First-principles data

Task: estimate the PBEsol result for tetragonal GaNi$_2$Mg in P4/mmm (remark: without LO-TO splitting).
Answer: maximum zone-center phonon frequency (no LO-TO splitting) 351 cm^-1

Task: estimate the PBEsol result for monoclinic Hg$_2$MgS$_3$ in Cc (remark: without LO-TO splitting).
Answer: maximum zone-center phonon frequency (no LO-TO splitting) 344 cm^-1

Q: What does PBEsol give for orthorhombic NiMo in Pmma (in the MoIr lattice) (remark: without LO-TO splitting)?
A: The maximum zone-center phonon frequency (no LO-TO splitting) is 179 cm^-1.

Q: What does r²SCAN give for rhombohedral Zn$_2$CaSO$_6$ in R-3 (remark: without LO-TO splitting)?
A: The maximum zone-center phonon frequency (no LO-TO splitting) is 733 cm^-1.

In the lab, unstrained VBiO4 (monoclinic scheelite (clinobisvanite), C2/c) shows a highest zone-centre phonon of 826 cm⁻¹ (powder, Raman spectroscopy).
Task: estimate the r²SCAN result for tetragonal scheelite VBiO$_4$ in I4$_1$/a (uniaxial strain ∥ [001]: +1%) (remark: without LO-TO splitting).
Answer: maximum zone-center phonon frequency (no LO-TO splitting) 825 cm^-1

Q: What does HSE06 give for Sr6Bi3IBr2 in C2/m (+4.5% biaxial strain in the (001) plane) (remark: without LO-TO splitting)?
A: The maximum zone-center phonon frequency (no LO-TO splitting) is 123 cm^-1.

Q: What does PBEsol give for orthorhombic SnZnCuTi in Pmmm (remark: without LO-TO splitting)?
A: The maximum zone-center phonon frequency (no LO-TO splitting) is 286 cm^-1.

Task: estimate the r²SCAN result for AgCu2Ga in P-6m2 (remark: without LO-TO splitting).
Answer: maximum zone-center phonon frequency (no LO-TO splitting) 235 cm^-1

Task: estimate the PET-OMat-S (machine-learned potential) result for TbY2Si6 in No. 166 (remark: not the ground state; without LO-TO splitting).
Answer: maximum zone-center phonon frequency (no LO-TO splitting) 400 cm^-1

Task: estimate the HSE06 result for tetragonal Pd$_4$Nb in I4/m (remark: without LO-TO splitting).
Answer: maximum zone-center phonon frequency (no LO-TO splitting) 203 cm^-1

Q: What does HSE06 give for cubic Cu$_4$InLi in F-43m (remark: without LO-TO splitting)?
A: The maximum zone-center phonon frequency (no LO-TO splitting) is 292 cm^-1.

Task: estimate the PET-OMat-S (machine-learned potential) result for BeZn4S3Te2 in R3m (+2% biaxial strain in the (10-10) plane, other dimensions held) (remark: without LO-TO splitting).
Answer: maximum zone-center phonon frequency (no LO-TO splitting) 468 cm^-1

Task: estimate the HSEsol result for wurtzite BeS (pressurized to 4.5 GPa) (remark: without LO-TO splitting).
Answer: maximum zone-center phonon frequency (no LO-TO splitting) 656 cm^-1

Task: estimate the HISS result for NaCaLaF6 in P3 (remark: without LO-TO splitting).
Answer: maximum zone-center phonon frequency (no LO-TO splitting) 412 cm^-1

Q: What does PBEsol give for D022 VPd3 in I4/mmm (-2% biaxial strain in the (001) plane) (remark: without LO-TO splitting)?
A: The maximum zone-center phonon frequency (no LO-TO splitting) is 245 cm^-1.

Task: estimate the GFN1-xTB (tight binding) result for tetragonal Ge$_3$Si$_2$C in I-4m2 (remark: without LO-TO splitting).
Answer: maximum zone-center phonon frequency (no LO-TO splitting) 435 cm^-1

Task: estimate the HSE06 result for CdZn2Se3 in P3m1 (remark: without LO-TO splitting).
Answer: maximum zone-center phonon frequency (no LO-TO splitting) 227 cm^-1

Q: What does PET-MAD-S 1.6 (machine-learned potential) give for tetragonal Ru$_2$TaSb in P4/mmm (remark: without LO-TO splitting)?
A: The maximum zone-center phonon frequency (no LO-TO splitting) is 203 cm^-1.

Q: What does r²SCAN give for rhombohedral Zn$_4$CdS$_4$Te in R3m (remark: without LO-TO splitting)?
A: The maximum zone-center phonon frequency (no LO-TO splitting) is 336 cm^-1.

Task: estimate the r²SCAN result for tetragonal AuMnSc$_2$C in P4/mmm (pressurized to 6 GPa) (remark: not the ground state; without LO-TO splitting).
Answer: maximum zone-center phonon frequency (no LO-TO splitting) 685 cm^-1

Q: What does PBEsol give for Hf2CrN in P63/mmc (remark: not the ground state; without LO-TO splitting)?
A: The maximum zone-center phonon frequency (no LO-TO splitting) is 525 cm^-1.

Q: What does MACE-MPA-0 (machine-learned potential) give for monoclinic SrSb$_3$ in C2/m (remark: without LO-TO splitting)?
A: The maximum zone-center phonon frequency (no LO-TO splitting) is 147 cm^-1.

Q: What does MACE-MPA-0 (machine-learned potential) give for tetragonal Ru$_5$Ag$_2$ in I4/mmm (remark: without LO-TO splitting)?
A: The maximum zone-center phonon frequency (no LO-TO splitting) is 185 cm^-1.

Q: What does PBEsol give for cubic AuRb$_2$I in Fm-3m (remark: without LO-TO splitting)?
A: The maximum zone-center phonon frequency (no LO-TO splitting) is 75 cm^-1.

Task: estimate the PET-MAD-S 1.6 (machine-learned potential) result for tetragonal Al$_2$VNb in I4/mmm (remark: without LO-TO splitting).
Answer: maximum zone-center phonon frequency (no LO-TO splitting) 353 cm^-1

Task: estimate the HSEsol result for rhombohedral InPd$_3$Sr$_2$ in R-3m (in the Ca$_2$Pd$_3$In lattice) (remark: without LO-TO splitting).
Answer: maximum zone-center phonon frequency (no LO-TO splitting) 249 cm^-1

Task: estimate the PET-OMAD-S (machine-learned potential) result for rhombohedral Ge$_3$Si$_5$ in R3m (uniaxial strain ∥ [0001]: +1.6%) (remark: without LO-TO splitting).
Answer: maximum zone-center phonon frequency (no LO-TO splitting) 480 cm^-1

Task: estimate the HSE06 result for tetragonal W$_3$Nb$_2$Mo in P4/mmm (remark: without LO-TO splitting).
Answer: maximum zone-center phonon frequency (no LO-TO splitting) 273 cm^-1

Task: estimate the r²SCAN result for hexagonal MgCsBr3 in P63/mmc (on the lattice of CsMgI3) (remark: without LO-TO splitting).
Answer: maximum zone-center phonon frequency (no LO-TO splitting) 272 cm^-1

Task: estimate the PBEsol result for ScZn2Al3 in P6/mmm (remark: without LO-TO splitting).
Answer: maximum zone-center phonon frequency (no LO-TO splitting) 451 cm^-1

Task: estimate the PBE0 result for hexagonal ScTeH in P-6m2 (remark: without LO-TO splitting).
Answer: maximum zone-center phonon frequency (no LO-TO splitting) 807 cm^-1

Task: estimate the r²SCAN result for orthorhombic Mg$_6$Ni$_3$RhCo$_2$ in Immm (ε$_{biax}$ = -1% in the (001) plane) (remark: without LO-TO splitting).
Answer: maximum zone-center phonon frequency (no LO-TO splitting) 357 cm^-1